Sb3GaSe4Te2, neutral Sb-on-Te antisite (site 2 of 2) in a sheet, 20-atom cell by PBE -> vertical distance between the top and bottom atoms 8.306 Å, mean outward relaxation of the nearest neighbours around the defect -0.162 Å, largest displacement of a host atom 0.499 Å
zirconium ruthenium oxide (ZrRuO4) (space group Cmmm) by PBE -> lattice parameter along the a axis 6.672 Å, lattice parameter b 6.721 Å, c-axis lattice parameter 3.212 Å
GeSSe (space group P3m1), sheet, 1 layer by HSE06 (remark: doubtful) -> IP 6.51 eV
intermetallic CoPd(100) slab (space group Pmmn), t_film = 6.6 Å by optB88-vdW -> D(E) averaged from about 0.2 eV below to about 0.2 eV above EF 1.148 states/eV per atom, spin polarization around the Fermi energy -68.20 %, maximum site-projected spin moment 2.024 Bohr magnetons
magnesium oxide, phosphorus-on-oxygen substitution, 1 in every 16 substituted by PBEsol0 -> calculated maximum bandgap in the neighbourhood of the Fermi energy 3.968 eV, calculated HOMO-LUMO energy gap ΔEHL 0.000 eV, net magnetic moment of the simulation cell (spin only) 1 Bohr magnetons, maximum site-projected spin moment 0.326 Bohr magnetons [experiment: undoped MgO (Fm-3m): band gap 7.8 eV (direct)]
chromium phosphide(11-20) slab (space group P63/mmc), t_film = 4.5 Å by LDA (remark: doubtful) -> D(E) averaged from about 0.2 eV below to about 0.2 eV above EF 1.179 states/eV per atom
hafnium tantalum niobium carbide (HfTaNbC3) (space group Imm2), (010) slab, t_film = 4.5 Å by PBEsol -> surface energy σ 2.02 J m-2
HfZrTiN3 (space group Imm2), (010) surface, 4.4 Å film by PBEsol -> average nearest-neighbor distance 2.140 Å, film thickness t from the outermost nuclear positions 2.441 Å, minimum interatomic distance 2.108 Å
ordered Ge2.5Si0.5N4 (space group I-4), neutral missing nitrogen atom (next to 2 Ge and 1 Si), 28 atoms/cell by PBE (remark: doubtful: the moment doesn't fit the electron count, so bands are partly filled on this k-mesh) -> net magnetic moment of the simulation cell (spin only) 0.811 Bohr magnetons, maximum site-projected spin moment 0.230 Bohr magnetons
intermetallic MnFeCo2(110) slab (space group P4mm), t_film = 3.4 Å by PBEsol (remark: doubtful) -> D(E) averaged from about 0.2 eV below to about 0.2 eV above EF 1.355 states/eV per atom, spin polarization around the Fermi energy -52.03 %
ordered Cd0.5Hg0.5Se0.25Te0.75(11-20) slab (space group R3m), t_film = 11.6 Å by r²SCAN -> surface energy σ 0.21 J m-2
L10 FeNi (space group P4/mmm), (110) surface, 8.7 Å film by PBEsol -> D(E) averaged from about 0.2 eV below to about 0.2 eV above EF 0.868 states/eV per atom, spin polarization around the Fermi energy -56.37 %, maximum site-projected spin moment 2.896 Bohr magnetons
aluminum nitride(10-10) slab, t_film = 5.4 Å by PBEsol -> IP 5.76 eV [experiment: AlN (P63mc): ionisation energy 9.5 eV (air-exposed epitaxial film, unchanged after sputter and anneal, synchrotron ARUPS)]
pyrite-type magnesium ditelluride by PBEsol -> atomic volume 28.5 A^3/atom [experiment: volume 28.89 Å³/atom (diffraction)]
ordered TiSi0.75Ge0.25 (space group Pmmm) by SCAN (remark: doubtful: it includes the strain energy of another functional's geometry) -> E_form -0.52 eV atom⁻¹
calcium magnesium germanide (CaMgGe) (space group F-43m), (110) slab, t_film = 9.6 Å by PBE -> surface energy σ 0.69 J m-2